Computed values

formula, symmetry, case, theory, result, experimental value
AlBeRe3Si4, "Imm2, No. 44", -, time-dependent LDA, main EELS peak energy (TDDFT) 22.3 eV, -
GeBrCl, Pm, -, optB86b-vdW, crystal density 3.74 g/cm³, -
ZrY3Te4, "Pm-3m, No. 221", -, r2SCAN meta-GGA, atomic volume 28.7 Å3/atom, -
Ga9Ni8, "P-3m1, No. 164", -, r2SCAN meta-GGA, atomic volume 12.4 Å3/atom, -
ZnAlAsTe, R3m, -, r2SCAN meta-GGA, crystal density 4.80 g/cm³; energy above the lowest-energy combination of other phases 51 meV atom⁻¹; cohesion energy 3.10 eV atom⁻¹, -
ScNbB4, P6/mmm, -, r2SCAN meta-GGA, ρph(300 K) along the best-conducting direction (r2SCAN) 8.30 μΩ cm, -
WMnP, Pnma, -, r2SCAN meta-GGA, crystal density 11.87 g/cm³; energy above the lowest-energy combination of other phases 107 meV atom⁻¹; cohesion energy 5.17 eV atom⁻¹; N(EF) 0.42 per eV per atom, -
GaPSe3, R-3, -, HSE06+D3, formation energy per atom -0.34 eV atom⁻¹, -
Sc2NiZn, Fm-3m, -, r2SCAN meta-GGA, calculated band gap Eg 0.00 eV, -
Cd2Au5K3, "Cmmm, No. 65", -, r2SCAN meta-GGA, atomic volume 28.1 Å3/atom, -
OsCePN, "P4/nmm, No. 129", "U: 5, valence: 4", "r2SCAN+U, with Ce⁴⁺ and U = 5 eV", position of the lowest unoccupied 4f level (r2SCAN+U) 0.7 eV, -
Pb2Tl2Ge2O7, "P-3m1, No. 164", -, r2SCAN meta-GGA, magnetic moment per atom 0.00 μB/atom, -
NaSbO2, C2/c, -, r2SCAN meta-GGA, conduction-band effective mass 0.42 mₑ, -
SnAlCa, "P-6m2, No. 187", -, r2SCAN meta-GGA, formation energy per atom -0.45 eV atom⁻¹, -
Li2KBAs2, "I4/mmm, No. 139", -, r2SCAN+rVV10, lowest optical phonon frequency at Γ 69 cm-1; highest phonon frequency at Γ with the non-analytical term correction 1077 cm-1, -
BeIBr, "Cmmm, No. 65", -, rev-vdW-DF2, magnetic moment per atom 0.00 μB/atom, -
fluorite-type ScH2, "Fm-3m, No. 225", -, r2SCAN meta-GGA, "ħω_p (r²SCAN) 4.84 eV; 300 K resistivity of 8-nm-wide square nanowires calculated with the r²SCAN functional 24.0 μΩ cm; phonon contribution to the resistivity at 77 K (Ziman formula, r2SCAN meta-GGA) 1.08 μΩ cm; r2SCAN phonon-limited TCR at 300 K 0.44 % per K; Drude momentum relaxation time at T = 300 K calculated with r²SCAN 14.2 fs; maximum-to-minimum directional resistivity ratio from the r²SCAN functional 1", -
Li2B4O7, "I4_1cd, No. 110", -, r2SCAN meta-GGA, calculated band gap Eg 6.58 eV, optical gap 7.3 eV (absorption edge)
AuSbTe3, "R3m, No. 160", -, optB86b-vdW, atomic volume 28.2 Å3/atom, -
Al4Na3KSi4O16, "I-4, No. 82", -, r2SCAN meta-GGA, magnetic moment per atom 0.00 μB/atom, -
SnAgBa, "P6_3/mmc, No. 194", -, "r2SCAN+rVV10, from the optical spectrum", Drude plasma energy ħω_p 3.86 eV, -
Y2MgNi2, Cmmm, -, DFT (PBE), calculated band gap Eg 0.00 eV, -
TbPO4, "Cmcm, No. 63", -, r2SCAN meta-GGA, atomic volume 12.2 Å3/atom, TbPO4 (I41/amd): volume 12.13 Å³/atom (diffraction)
half-Heusler ZrIrAs, F-43m, -, "PBEsol, quasi-harmonic to first order", "average linear thermal expansion coefficient at 300 K (PBEsol) 6.8 10⁻⁶/K; mean linear CTE (300–1000 K, PBEsol) 7.2 10⁻⁶/K; PBEsol Grüneisen parameter γ at 300 K 1.69", -
CuZnTeI, R3m, -, DFT (PBE), atomic volume 29.1 Å3/atom, -
anti-Ruddlesden-Popper Na4OI2, -, -, rev-vdW-DF2, atomic volume 24.6 Å3/atom, volume 25.03 Å³/atom (diffraction)
NbTiSbO6, "P2_1/c, No. 14", -, "an independent-particle absorption spectrum (r2SCAN, shifted to HSE06's gap)", birefringence (λ = 589 nm) 0.234; RI at 589 nm 2.64; calculated absorption onset offset E_onset − Eg 0.15 eV, -
NiCaGe, "Pnma, No. 62", -, DFT (PBEsol), formation energy per atom -0.56 eV atom⁻¹, -
SrGaN, P4/nmm, -, "r2SCAN, from the optical spectrum", Drude plasma energy ħω_p 3.42 eV, -
V6Ba10O25, "P-6, No. 174", element: O, "r2SCAN, initial state alone", mean O 1s core-electron binding energy (CEBE) neglecting final-state effects 527.72 eV; site-to-site spread (max − min) of O 1s binding energies in the initial-state approximation 2.77 eV, -
Tc2U, "R-3m, No. 166", -, r2SCAN meta-GGA, formation energy per atom -0.04 eV atom⁻¹, -
ZnYCsSe3, "Cmcm, No. 63", -, "an optimally tuned hybrid (PBE-based, with a spin-orbit correction)", calculated direct–fundamental bandgap difference (optimally tuned hybrid functional) 0.09 eV, -